Calculated properties

According to r2SCAN meta-GGA, anti-ThCr2Si2-type BiGd2O2 ([001] axis strained uniaxially by +1%) has a magnetic moment of 2.80 μB per atom.
At the r2SCAN meta-GGA level, cubic Fe7Co (space group #225) (remark: doubtful) shows a magnetic moment of 2.67 μB per atom.
According to r2SCAN meta-GGA, NiPt5Fe2 (space group I4/mmm) (-1.2% biaxial strain in the (001) plane) has a magnetic moment of 1.22 μB per atom.
At the B1WC level, rhombohedral SnMn2ZnO6 (space group #146) shows a magnetic moment of 0.80 μB per atom.
According to SCAN, inverse Heusler Fe2CoSi (space group F-43m) (-0.75% biaxial strain in the (001) plane) has a magnetic moment of 1.25 μB per atom. Measurements on unstrained Fe2CoSi (F-43m) find a saturation moment per atom of 1.22 μB (polycrystal, 5 K, SQUID magnetometry at 5 T).
According to r2SCAN meta-GGA, tetragonal Ga3Co4Ge (space group #123) has a magnetic moment of 0.30 μB per atom.
According to rVV10, rhombohedral CrSiTe3 (space group #148) (+2.4% [1-100] uniaxial strain, lateral dimensions fixed) has a magnetic moment of 0.60 μB per atom. In experiments on unstrained CrSiTe3 (R-3), the saturation moment per atom is 0.56 μB (single crystal, 2 K, vibrating sample magnetometry).
At the LDA+U level, VInSbF6 (space group P3) shows a magnetic moment of 0.33 μB per atom.
According to WC, orthorhombic FeSr2BaO5 (space group #71) (remark: doubtful: the k-mesh, or the interpolation on it, may be too coarse) has a magnetic moment of 0.31 μB per atom.
According to HSE06 hybrid DFT, tetragonal SnAl3Co4 (space group #123) (in the unit cell of Co4Al3Ge) has a magnetic moment of 0.29 μB per atom.
According to HSE06 hybrid DFT, fluorite-type ErH2 has a magnetic moment of 0.91 μB per atom.
At the r2SCAN+rVV10 level, rhombohedral FeBiO3 (space group #161) ((10-10)-plane biaxial strain: -2%) shows a magnetic moment of 0.00 μB per atom. Experimentally, FeBiO3 (perovskite) has a saturation moment per atom of 0.01 μB (in a saturating field, 5 K, weak ferromagnetism of canted antiferromagnet, epitaxial film, SQUID magnetometry).